| crystal | space group | case | method | remark | calculated widest gap near the Fermi level [eV] | calculated gap between filled and empty levels [eV] | experiment |
|---|---|---|---|---|---|---|---|
| MgZn₄O₅ | Cm | neutral Mg(Zn) (site 1 of 4), 30-atom supercell | PBE0@PBE | - | 3.691 | 3.691 | Mg0.2Zn0.8O (wurtzite, P63mc): band gap = 3.58 eV (film, 300 K, UV-Vis transmittance and reflectance) |
| MnZnO₂ | P1 | neutral V(Zn) (site 1 of 2), 32-atom supercell | DFT (r2SCAN) | - | 0.403 | 0.000 | - |
| Zn₁₈Te₁₇Cl | R3m | - | DFT (r2SCAN) | - | 1.465 | 0.000 | - |
| NaSrAs | P-62m | neutral Na vacancy, 27-atom cell | PBE+D3(BJ) | doubtful: the moment doesn't fit the electron count, so bands are partly filled on this k-mesh | 1.015 | 0.000 | - |
| CdCuF4 | I4/mcm | - | r²SCAN+rVV10 | - | 2.084 | 2.084 | - |
| MgZnO₂ | P3m1 | neutral V(Mg) (site 2 of 3), 36-atom supercell | DFT (PBEsol) | doubtful: the moment doesn't fit the electron count, so bands are partly filled on this k-mesh | 1.630 | 0.000 | MgZnO2 (alloy, P63mc): band gap = 4.5 eV (film) |
| delafossite CuGaO₂ | - | neutral V(Ga), 28-atom supercell | r²SCAN+D3(BJ)-ATM | - | 1.498 | 0.000 | undoped CuGaO2 (R-3m): band gap = 2.55 eV (powder, optical absorption) |
| Ag₂GaAlSe₄ | I4̄ | Cd(Ga), 1/4 substitution | RPBE | doubtful: the moment doesn't fit the electron count, so bands are partly filled on this k-mesh | 0.834 | 0.000 | - |
| TiSnS₃Se | P3m1 | - | hybrid DFT (HSE06) | - | 0.469 | 0.469 | - |
| BeY₃PS₄ | P4̄3m | Se(P), 1/4 substitution | DFT (PBEsol) | - | 1.692 | 0.000 | - |
| MoSeTe | P6₃mc | Sb(Te), 1/8 substitution | vdW-DF | - | 0.620 | 0.000 | - |
| Ga₈Te₃Se₄S | P3m1 | - | HSE06@PBE | - | 0.804 | 0.804 | - |
| GeSi₅ | P3m1 | - | DFT (PBE) | - | 0.617 | 0.617 | - |
| ScAgO₂ | P6₃/mmc | neutral V(O), 32-atom supercell | DFT (PBE) | - | 1.434 | 1.434 | undoped ScAgO2 (R-3m): optical gap = 3.8 eV (powder, diffuse reflectance) |
| CaSbAsO6 | P312 | neutral Ca interstitial, 27-atom cell | DFT (PBE) | - | 1.712 | 1.546 | - |
| Mo₄S₅Se₃ | P3m1 | neutral V(S) (site 5 of 5), 36-atom supercell | HSEsol | - | 0.414 | 0.414 | - |
| GeSi3O8 | Cmmm | neutral Si vacancy (site 1 of 2), 24-atom cell | DFT (PBE) | doubtful: the moment doesn't fit the electron count, so bands are partly filled on this k-mesh | 3.433 | 0.000 | - |
| LaY₂AlO₆ | R3 | - | WC | - | 4.004 | 4.004 | - |
| NbW₂ReS₈ | Pmm2 | - | GFN1-xTB (tight binding) | doubtful: it relaxed to a cell whose proportions differ from the given one's by over 8% | 0.688 | 0.688 | - |
| W3MoO12 | P4 | neutral Mo-on-W antisite (site 3 of 3), 32-atom cell | WC | - | 0.663 | 0.663 | - |
| Mg₂TiGeO₆ | R3 | neutral V(O) (site 1 of 2), 40-atom supercell | DFT (PBE) | - | 2.190 | 2.190 | - |
| GeSi₂N₄ | Pm | S(N) (site 2 of 8), 1/16 substitution | DFT (PBEsol) | - | 2.125 | 0.000 | - |
| Sc5Al2N7 | C2/m | neutral Al-on-Sc antisite (site 3 of 3), 42-atom cell | SCAN | - | 0.889 | 0.889 | - |
| HfZr₃O₈ | Amm2 | neutral Zrᵢ, 24-atom supercell | hybrid DFT (HSE06) | - | 2.745 | 1.770 | - |